K2PtI6 (P4/mnc): calculated and measured properties

### Lattice constant a
| source | value | notes |
|---|---|---|
| PBEsol | 7.381 Å | calculated |
| expt. | 7.717 Å | diffraction |

### Volume
| source | value | notes |
|---|---|---|
| r2SCAN+rVV10 | 36.99 Å³/atom | calculated |
| CHGNet 0.3.0+D3(BJ) (machine-learned potential) | 35.65 Å³/atom | calculated |
| PBE | 40.25 Å³/atom | calculated |
| rSCAN | 38.88 Å³/atom | calculated |
| PET-OMAD-S (machine-learned potential) | 36.29 Å³/atom | calculated |
| LDA | 33.13 Å³/atom | calculated |
| r2SCAN | 38.92 Å³/atom | calculated |
| PBEsol | 36.31 Å³/atom | calculated |
| expt. | 37.90 Å³/atom | diffraction |

### Band gap
| source | value | notes |
|---|---|---|
| r2SCAN | 1.06 eV | calculated |
| HSE06 | 1.45 eV | calculated |
| mBJ | 1.18 eV | calculated |
| GLLB-SC | 1.30 eV | calculated |
| PBE | 0.91 eV | calculated |
| LDA | 0.82 eV | calculated |
| HSE06@PBE | 1.35 eV | calculated |
| PBEsol | 0.85 eV | calculated |
| r2SCAN+rVV10 | 1.02 eV | calculated |
| rSCAN | 0.99 eV | calculated |
| expt. | 1.36 eV | powder |

### Lattice constant c
| source | value | notes |
|---|---|---|
| PBEsol | 11.87 Å | calculated |
| expt. | 11.454 Å | diffraction |